barium zinc diphosphate (P-1) was studied in PBE, where its E_f equals -2.4 eV/atom.

rhombohedral chromic bromide was studied in r2SCAN (remark: the highest of several in any direction; with HSE06's ε∞), where its zone-centre longitudinal optic mode frequency equals 311 cm⁻¹.

YRh2 (Fd-3m) was studied in BLYP, where its a equals 7.660 Å. As measured, it has a = 7.488 Å (C15 Cu2Mg type).

Within vdW-DF3-opt2, D019 yttrium trialuminide (P63/mmc) is found to have an average volume per atom of 19 A^3/atom.

Within HSE06, rock-salt RbI (Fm-3m) is found to have a static relative permittivity of 5. Measurements on RbI (Fm-3m) find a static permittivity of 4.91 (NaCl type).

Within HSE06+D3, thenardite (disodium sulfate) (Fddd) is found to have an average volume per atom of 12 A^3/atom. As measured, Na2SO4 (Fddd) has a volume of 12.67 Å³/atom (diffraction).

Within revPBE, MnSn2 (I4/mcm) is found to have a spin magnetic moment of Mn of 2.88 μ_B. When MnSn2 (I4/mcm) is measured, the ordered moment is 2.33 μB (tetragonal, for Mn, 4.2 K).

Sn2P2S6 (Pc) was studied in MS2, where its average volume per atom equals 24 A^3/atom. In the lab, it shows a volume of 22.86 Å³/atom (diffraction).

CsSc(SeO3)2 (Pnma) (on the r2SCAN structure) was studied in r2SCAN0, where its calculated energy band gap equals 6.9 eV. As measured, it has an optical gap of 5.2 eV (298 K, UV-vis diffuse reflectance).

Within PBEsol, Reuss's bound at 300 K, on the crystal relaxed again in that, bcc elemental sodium is found to have a B_0 of 7 GPa. When it is measured, the bulk modulus is 6.61 GPa (299 K, adiabatic).

Within PBE, orthorhombic dinickel silicide is found to have an average volume per atom of 11 A^3/atom. Measurements on it find a volume of 10.92 Å³/atom (diffraction).

orthorhombic perovskite neodymium scandium oxide was studied in rev-vdW-DF2, where its a equals 5.803 Å, its b-axis lattice constant equals 8.013 Å and its cell length c equals 5.576 Å. In the lab, it shows a = 5.777, b = 8.007, c = 5.581 Å (diffraction, on the paper's own axes).

dimercury sulfate (P2/c) was studied in B3LYP, where its average volume per atom equals 18 A^3/atom. Measurements on it find a volume of 16.59 Å³/atom (295 K, diffraction).

α-strontium metatantalate (single point on the r2SCAN geometry) was studied in an optimally tuned hybrid with spin-orbit coupling, where its calculated minimum direct band gap equals 5.45 eV. When it is measured, the band gap is 4.4 eV (orthorhombic).

Nb3Ir (Pm-3n) was studied in r2SCANh, where its average volume per atom equals 17 A^3/atom. In the lab, Nb3Ir (Pm-3n) shows a volume of 16.92 Å³/atom (diffraction).

rhombohedral tetraboron carbide (R-3m) was studied in revPBE, where its c33 equals 513 GPa, its c44 equals 143 GPa and its c66 equals 190 GPa.

lead(II) chromate (P21/c) was studied in PBEsol, where its calculated energy band gap equals 1.8 eV. Measurements on it find a band gap of 2.3 eV.

praseodymium hexaboride (Pm-3m) was studied in BLYP, where its average volume per atom equals 10 A^3/atom. Measurements on it find a volume of 10.00 Å³/atom (diffraction).

Within r2SCAN0, columbite cobalt(II) niobate is found to have an average volume per atom of 11 A^3/atom. In experiments on it, the volume is 11.32 Å³/atom (diffraction).

NbSe3 (P21/m) was studied in vdW-DF2, where its B_0 equals 32 GPa.

CoBr2 (P-3m1) was studied in HSE06, where its average volume per atom equals 29 A^3/atom.

Within vdW-DF-cx, trigonal dilithium hexafluorozirconate (remark: without LO-TO splitting) is found to have a highest phonon wavenumber at q = 0 (without LO–TO splitting) of 568 cm⁻¹.

rock-salt ytterbium(II) sulfide was studied in r2SCAN+D3 (remark: the same as its TO mode, since it is a metal in this method), where its zone-centre longitudinal optic mode frequency equals 237 cm⁻¹. Measurements on it find a zone-centre LO phonon of 272 cm⁻¹ (IR).

gamma′-Ni3Al (Pm-3m) was studied in vdW-DF3-opt2, where its average volume per atom equals 11 A^3/atom.